Calculated properties

r2SCAN meta-GGA gives NbCoPd$_{4}$ in P4/nmm an average volume per atom of 14.7 Å³/atom.
r2SCAN+rVV10 gives PmTaBr8 in P21/c an average volume per atom of 31.5 Å³/atom.
r2SCAN+rVV10 gives Sn(OH)Br in P2$_{1}$/m an average volume per atom of 19.9 Å³/atom.
r2SCAN+rVV10 gives Ta7BiP in Pmmn an average volume per atom of 18.9 Å³/atom.
r2SCAN+U predicts that La$_{3}$TiO$_{6}$ in P2$_{1}$/m has an average volume per atom of 14.6 Å³/atom.
r2SCAN+rVV10 predicts that LaPtPO in I4/mmm has an average volume per atom of 17.4 Å³/atom.
r2SCAN+rVV10 predicts that PtSnS$_{2}$ in Pmc2$_{1}$ (spin-restricted) has an average volume per atom of 20.4 Å³/atom.
r2SCAN+U+rVV10 predicts that TiSbCO$_{5}$ in C2/m has an average volume per atom of 14.3 Å³/atom.
r2SCAN+rVV10 gives YTaF$_{8}$ in I2$_{1}$2$_{1}$2$_{1}$ an average volume per atom of 12.5 Å³/atom.
r2SCAN meta-GGA gives Cs$_{5}$KAsI$_{3}$ in C2/m an average volume per atom of 52.6 Å³/atom.
r2SCAN meta-GGA gives BaBe$_{2}$P$_{2}$ in I4/mmm an average volume per atom of 18.1 Å³/atom.
PBE0 gives BeB$_{2}$O$_{4}$ in Pna2$_{1}$ an average volume per atom of 7.0 Å³/atom.
r2SCAN+rVV10 predicts that Mn2Zn3Sb4 in P-4m2 has an average volume per atom of 22.3 Å³/atom.
r2SCAN meta-GGA gives AlMo$_{4}$N$_{8}$ in P-1 (spin-restricted) an average volume per atom of 12.8 Å³/atom.
r2SCAN+U gives LaCo2AlO5 in P4/n an average volume per atom of 12.2 Å³/atom.
r2SCAN+rVV10 predicts that indium monobismuthide in Pnnm has an average volume per atom of 35.7 Å³/atom. When InBi (P4/nmm) is measured, the volume is 29.88 Å³/atom (diffraction).